Simulation summary

chalcopyrite magnesium silicon phosphide [I-42d] | DFT (PBEsol) | V/N: 21 Å³/atom [experiment: volume = 20.65 Å³/atom (diffraction)]
trinickel phosphide [I-4] | PBE0 | V/N: 11 Å³/atom [experiment: volume = 10.98 Å³/atom (diffraction)]
Ba2ZnSi2O7 [C2/c] | BLYP | V/N: 16 Å³/atom [experiment: volume = 14.81 Å³/atom (293 K, diffraction)]
tetragonal sodium borohydride [P4_2/nmc] | MS2 | V/N: 9 Å³/atom
body-centered cubic barium | HSEsol | V/N: 63 Å³/atom [experiment: volume = 62.50 Å³/atom (5 K, diffraction)]
rock-salt AgF [Fm-3m] | MACE-MPA-0 (a learned potential that was trained on PBE), at its own relaxed structure and not DFT's | V/N: 16 Å³/atom [experiment: volume = 14.89 Å³/atom (diffraction)]
1T-zirconium disulfide | rev-vdW-DF2 | V/N: 22 Å³/atom
CuSe3Br [Pmna] | DFT-LDA | V/N: 23 Å³/atom [experiment: volume = 24.80 Å³/atom (diffraction)]
Ba2In2Se5 [Pbca] | revPBE+D3 | V/N: 30 Å³/atom [experiment: volume = 30.57 Å³/atom (diffraction)]
zircon-type scandium phosphate | HSE06+D3 | V/N: 10 Å³/atom [experiment: volume = 10.43 Å³/atom (diffraction)]
C15 CsBi2 | PBE0 | V/N: 39 Å³/atom
Ru2VSi [Fm-3m] | r²SCAN+D4 | V/N: 13 Å³/atom